orthorhombic magnesium germanium nitride (Pna2₁, #33) by LAK -> theoretical energy gap 3.52 eV [measured: MgGeN2 (Pna21): band gap 4.28 eV (film, optical transmittance)]
CsLuNiO₃ (Imm2, #44) by r2SCAN -> theoretical energy gap 0.43 eV
Sn2Ge2SeSTe2 (Pm), +3% biaxial strain in the (001) plane by GW (G0W0@PBEsol) (remark: doubtful: the step to a band edge, which was taken from another method's bands, may not hold here) -> theoretical energy gap 0.48 eV
ordered In₀.₅Al₀.₅N (P4̄m2, #115) by revTPSS -> theoretical energy gap 1.04 eV [measured: In0.5Al0.5N (alloy, wurtzite, P63mc): optical gap 2.56 eV (film, sputtered on sapphire, degenerate n-type 10^20-10^21 cm-3, Burstein-Moss shifted)]
barium iron tantalate (Ba₂FeTaO₆) (P4/mmm, #123), -1.5% uniaxial strain along [110] by r2SCAN (remark: not the ground state) -> theoretical energy gap 0.00 eV
Li₂N₂S₃O₃ (C2, #5), +1% uniaxial strain along [100] by r2SCAN0+D4 -> theoretical energy gap 2.15 eV
CdHgSTe (P3m1, #156), +2% biaxial strain in the (0001) plane by PW91 -> theoretical energy gap 0.00 eV
Nb₃Se₂S₄, free-standing 2D crystal by PBEsol -> theoretical energy gap 0.00 eV